Simulation summary

NaCl-type GaTe, under +6.75% shear between [001] and [110]; DFT (PBEsol) (remark: without LO-TO splitting); ω_max(Γ): 97 cm^-1; vs lab value: unstrained GaTe (C2/m): highest zone-centre phonon 284 cm⁻¹ (Raman scattering)
HfTiAl2 (P4/mmm); hybrid DFT (HSE06); lowest zone-center optical phonon frequency (negative if imaginary): 218.4 cm^-1
PtSO4 (I-4); DFT (PBEsol); lowest zone-center optical phonon frequency (negative if imaginary): 173.9 cm^-1; ε_∞ (isotropic average): 4.825; long-wavelength refractive index n_∞ averaged over polarisation directions: 2.196
Mg2ScAg (P4mm); DFT (PBEsol); electrical resistivity at 300 K: 15.9 μΩ cm
Hf2NbV5S12 (P1); MACE-MPA-0 (machine-learned potential) (remark: without LO-TO splitting); ω_max(Γ): 388 cm^-1
chalcopyrite MgSiN2; hybrid DFT (HSE06); theoretical bandgap energy: 4.75 eV; vs lab value: MgSiN2 (wurtzite-type superstructure, orthorhombic, Pna21): band gap 5.6 eV (powder, X-ray absorption and emission spectroscopy)
LiHfIrSn (F-43m); HSE12; theoretical E_g^dir: 3.162 eV
Mg3RhAg2 (P4/mmm); DFT (PBEsol); lattice parameter a: 3.156 Å; unit cell dimension c: 10.02 Å; theoretical density: 6.513 g/cm^3; mean nearest-neighbour distance: 2.759 Å
Cs4RbAgO2Te (P4/mmm); DFT (PBEsol); bulk modulus K: 20 GPa
TaWS3Te (P3m1), +2% [1-100] uniaxial strain; HSE06+D3(BJ); theoretical bandgap energy: 0.00 eV
ZnSiN2 (R-3m); DFT (PBEsol); low-frequency dielectric constant: 42.9
Mg2GaBiO6 (R3), -4.5% biaxial (10-10) strain at constant perpendicular cell length; DFT (PBEsol) (remark: without LO-TO splitting); ω_max(Γ): 699 cm^-1